{"compound": "CdZnTe2", "space_group": "P-4m2", "method": "bond-order (force field)", "volume [Å³ per atom]": 30.6}
{"compound": "HfSnO4", "space_group": "I41/a", "system": "at 12 GPa", "method": "PET-OMAD-S (machine-learned potential)", "volume [Å³ per atom]": 10.6}
{"compound": "hcp hafnium", "experiment": "volume = 22.38 Å³/atom (diffraction)", "method": "r²SCAN", "volume [Å³ per atom]": 22.2}
{"compound": "LiPdCu", "space_group": "Imma", "method": "PBE", "remark": "doubtful", "volume [Å³ per atom]": 15.4}
{"compound": "MoWN2", "space_group": "P-6m2", "system": "biaxially strained by +0.8% in the (10-10) plane", "method": "PBEsol", "volume [Å³ per atom]": 10.1}
{"compound": "TaWGeSi3", "space_group": "Amm2", "method": "PET-OMAD-S (machine-learned potential)", "volume [Å³ per atom]": 14.2}
{"compound": "Pd2GeSi", "space_group": "P2_1", "method": "PBEsol", "volume [Å³ per atom]": 14.9}
{"compound": "CuZr", "space_group": "Cm", "method": "PBEsol", "volume [Å³ per atom]": 16.9}
{"compound": "Be3B2O6", "space_group": "P4_2/mnm", "system": "-1% axial strain in the [100] direction", "method": "PBEsol", "volume [Å³ per atom]": 6.9}
{"compound": "Cr4MoN5", "space_group": "P-6m2", "method": "PET-OMat-S (machine-learned potential)", "volume [Å³ per atom]": 8.5}
{"compound": "YScInN3", "space_group": "Imm2", "method": "PBEsol", "volume [Å³ per atom]": 12.7}
{"compound": "Cu4ICl3", "space_group": "P-43m", "method": "optB88-vdW", "volume [Å³ per atom]": 21.6}
{"compound": "RuCo", "space_group": "P3m1", "system": "biaxially strained by -2% in the (0001) plane", "method": "r²SCAN", "remark": "doubtful", "volume [Å³ per atom]": 12.0}
{"compound": "AlB2", "space_group": "P6/mmm", "system": "+0.75% biaxial strain in the (10-10) plane", "method": "WC", "volume [Å³ per atom]": 8.8}
{"compound": "cubic double perovskite Sr2CaWO6", "system": "pressure: 8 GPa", "experiment": "Sr2CaWO6 (P21/c) at ambient pressure: volume = 13.84 Å³/atom (293 K, diffraction)", "method": "PET-MAD-S 1.6+D3(BJ) (machine-learned potential)", "volume [Å³ per atom]": 13.2}
{"compound": "Heusler MnNi2Ge", "system": "pressure: 10 GPa", "method": "LDA", "volume [Å³ per atom]": 10.8}
{"compound": "Sr2AlBiO6", "space_group": "Fm-3m", "method": "PBEsol", "volume [Å³ per atom]": 12.5}
{"compound": "Ge3Sn", "space_group": "P-3m1", "system": "biaxially strained by +0.8% in the (0001) plane", "method": "r²SCAN", "volume [Å³ per atom]": 26.1}
{"compound": "CdS (cadmium sulfide)", "space_group": "R3m", "system": "initial structure: R3m, variant 1", "experiment": "CdS (F-43m): volume = 24.81 Å³/atom (diffraction)", "method": "PBE", "volume [Å³ per atom]": 26.1}
{"compound": "NiAgIr2", "space_group": "P4mm", "method": "r²SCAN", "volume [Å³ per atom]": 14.1}
{"compound": "Li2CoCl4", "space_group": "Cmmm", "system": "biaxially strained by -1.5% in the (001) plane", "method": "MACE-MPA-0 (machine-learned potential)", "volume [Å³ per atom]": 19.3}
{"compound": "KLuSn2O6", "space_group": "Amm2", "system": "pressure: 1.5 GPa", "method": "AM05", "volume [Å³ per atom]": 13.5}
{"compound": "HfTeF2", "space_group": "P4/mmm", "system": "-2% biaxial strain in the (001) plane", "method": "PET-MAD-S 1.6 (machine-learned potential)", "volume [Å³ per atom]": 23.0}
{"compound": "AlN (aluminum nitride)", "system": "-3% axial strain in the [11-20] direction", "experiment": "unstrained AlN (P63mc): volume = 10.43 Å³/atom (diffraction)", "method": "MEAM (force field)", "volume [Å³ per atom]": 10.3}
{"compound": "Ga2PBr", "space_group": "P-6m2", "method": "rev-vdW-DF2", "volume [Å³ per atom]": 29.7}
{"compound": "L21 Ni2ZnGe", "system": "pressure: 3 GPa", "method": "PBEsol", "volume [Å³ per atom]": 11.5}
{"compound": "Mn2PCl", "space_group": "R3m", "method": "PBE", "volume [Å³ per atom]": 17.9}
{"compound": "Fe2Ni3", "space_group": "R-3m", "method": "MACE-MPA-0 (machine-learned potential)", "volume [Å³ per atom]": 11.5}
{"compound": "TiMoSe2Te2", "space_group": "Pm", "method": "LDA", "volume [Å³ per atom]": 22.7}
{"compound": "In3GaO6", "space_group": "R3", "method": "PBE", "volume [Å³ per atom]": 12.4}
{"compound": "melilite-type Ba2FeGe2O7", "method": "PBE+U", "volume [Å³ per atom]": 17.1}
{"compound": "Ti3Bi", "space_group": "P6_3/mmc", "system": "biaxially strained by -2% in the (0001) plane", "method": "PBE", "volume [Å³ per atom]": 18.4}